Crystal, Space group, System, Functional, Remark, Result, expt.
ThN (thorium mononitride), "Fm-3m, #225", fixed ScN cell, DFT (PBEsol), -, density of states within about 0.2 eV of the Fermi level 0.364 states/eV per atom; mean Fermi velocity 9.873 10⁵ m/s, -
PdAuCuSn2, P3m1, -, DFT (PBEsol), -, density of states within about 0.2 eV of the Fermi level 0.322 states/eV per atom; shear modulus (Hill average) 16.85 GPa; Young's modulus (Hill average) 48.18 GPa; elastic constant C11 136.6 GPa; elastic constant C12 120.9 GPa; elastic constant C13 79.16 GPa, -
MgLa2Y intermetallic, "P4mm, #99", -, DFT (PBEsol), -, density of states within about 0.2 eV of the Fermi level 1.256 states/eV per atom; mean Fermi velocity 2.796 10⁵ m/s; shear modulus (Hill average) 21.18 GPa; Young's modulus (Hill average) 52.53 GPa; elastic constant C11 59.99 GPa; elastic constant C12 11.54 GPa, -
Mo2Ag2Cu intermetallic, "I4mm, #107", "[001] axis strained by +2.4%, remaining dimensions unchanged", HISS, -, "density of states within about 0.2 eV of the Fermi level 0.601 states/eV per atom; energy relative to the unstrained cell 5.614 meV/atom; uniaxial stress, positive in tension 4.285 GPa", -
PbGe2Si5, "P3m1, #156", -, SCAN, -, density of states within about 0.2 eV of the Fermi level 0.186 states/eV per atom, -
Mg2Co3Ga intermetallic, "R-3m, #166", biaxially strained by +2% in the (0001) plane, DFT (PBEsol), -, "density of states within about 0.2 eV of the Fermi level 0.969 states/eV per atom; spin polarisation near the Fermi level -58.72 %; largest spin moment on one atom 1.247 μB; energy relative to the unstrained cell 8.541 meV/atom; mean in-plane stress, positive in tension 4.747 GPa", -
Li5Ag3 intermetallic, "Cmmm, #65", -, PBEsol+SOC, -, density of states within about 0.2 eV of the Fermi level 0.350 states/eV per atom, -
InAl2PAs2, "Immm, #71", -, hybrid DFT (HSE06), -, density of states within about 0.2 eV of the Fermi level 0.306 states/eV per atom; shear modulus (Hill average) 46.29 GPa; Young's modulus (Hill average) 118.8 GPa; Poisson's ratio (Hill average) 0.283; longitudinal speed of sound in a polycrystal 5.466 km/s; transverse speed of sound in a polycrystal 3.006 km/s, -
iron cobalt germanide (Fe3Co4Ge), "P4/mmm, #123", at p = 2 GPa, hybrid DFT (HSE06), -, density of states within about 0.2 eV of the Fermi level 0.130 states/eV per atom; spin polarisation near the Fermi level 99.69 %; largest spin moment on one atom 3.325 μB, -
RuCu7 intermetallic, "P4/mmm, #123", -, DFT (PBEsol), -, density of states within about 0.2 eV of the Fermi level 0.807 states/eV per atom; shear modulus (Hill average) 52.95 GPa; Young's modulus (Hill average) 144.9 GPa; elastic constant C11 213.8 GPa; elastic constant C12 169.7 GPa; elastic constant C13 169.2 GPa, -
La2NCl, "R-3m, #166", -, LDA (VWN), -, density of states within about 0.2 eV of the Fermi level 0.322 states/eV per atom; mean Fermi velocity 3.703 10⁵ m/s, -
AuInSn intermetallic, "Ima2, #46", -, DFT-LDA, -, density of states within about 0.2 eV of the Fermi level 0.444 states/eV per atom, -
IrS2 (iridium(IV) sulfide), "P4_2/mnm, #136", -, WC, -, density of states within about 0.2 eV of the Fermi level 0.942 states/eV per atom, -
InB3P3Sb, P3m1, -, hybrid DFT (HSE06), -, density of states within about 0.2 eV of the Fermi level 0.120 states/eV per atom; shear modulus (Hill average) 68.82 GPa; Young's modulus (Hill average) 170.5 GPa; elastic constant C11 182.7 GPa; elastic constant C12 75.98 GPa; elastic constant C13 38.89 GPa, -
silver boride (Ag2B), "Pnnm, #58", -, DFT (PBEsol), doubtful: it relaxed to a cell whose proportions differ from the given one's by over 8%, "density of states within about 0.2 eV of the Fermi level 0.422 states/eV per atom; Drude plasma energy (mean over directions) 7.285 eV; resistivity times mean free path, ρλ (mean over directions) 8.043 10⁻¹⁶ Ω m²", -
VMoPt4 intermetallic, "Pmmm, #47", fixed NbMoPt4 cell, DFT-LDA, -, density of states within about 0.2 eV of the Fermi level 0.710 states/eV per atom, -
diyttrium carbide electride, "R-3m, #166", "+3% shear, axes [11-20] and [1-100]", DFT (PBEsol), -, density of states within about 0.2 eV of the Fermi level 0.917 states/eV per atom; mean Fermi velocity 2.307 10⁵ m/s; energy relative to the unstrained cell 2.745 meV/atom; shear stress 1.374 GPa, -
PtAu5 intermetallic, "C2/m, #12", at p = 12 GPa, BEEF-vdW, -, density of states within about 0.2 eV of the Fermi level 0.347 states/eV per atom, -
Ru3CuAl4 intermetallic, "P4/mmm, #123", -, MS-B86bl, -, density of states within about 0.2 eV of the Fermi level 0.342 states/eV per atom, -
ordered PtSe1.5Te0.5, "P3m1, #156", "[1-100] axis strained by +2%, remaining dimensions unchanged", r²SCAN+D3(BJ), -, "density of states within about 0.2 eV of the Fermi level 0.260 states/eV per atom; energy relative to the unstrained cell 4.633 meV/atom; uniaxial stress, positive in tension 3.391 GPa", -
NaCl-type zirconium monosulfide, -, -, DFT-LDA, -, density of states within about 0.2 eV of the Fermi level 0.695 states/eV per atom; mean Fermi velocity 7.968 10⁵ m/s, -
Cu3Au-type Mn3Ge, -, -, WC, -, density of states within about 0.2 eV of the Fermi level 1.187 states/eV per atom; mean Fermi velocity 1.362 10⁵ m/s; spin polarisation near the Fermi level -52.77 %; largest spin moment on one atom 2.331 μB, "ordered moment 0.87 μB (powder, for Mn, saturation magnetisation per Mn)"
bcc niobium metal, -, uniaxially strained by -1.5% along [001], BLYP, -, "density of states within about 0.2 eV of the Fermi level 1.682 states/eV per atom; mean Fermi velocity 5.130 10⁵ m/s; Drude plasma energy (mean over directions) 8.885 eV; Drude plasma energy (in the basal plane) 8.838 eV; Drude plasma energy (along c) 8.979 eV; resistivity times mean free path, ρλ (mean over directions) 3.992 10⁻¹⁶ Ω m²", "unstrained Nb (Im-3m): plasma energy 7.21 eV (from infrared Drude fit, optical), product of resistivity and mean free path 3.72 10⁻¹⁶ Ω m² (the material constant of Mayadas et al.)"
HfSnSe2Te2, P-3m1, "-3.6% uniaxial strain along [0001], other dimensions held", HSE06+D3(BJ), -, density of states within about 0.2 eV of the Fermi level 0.130 states/eV per atom, -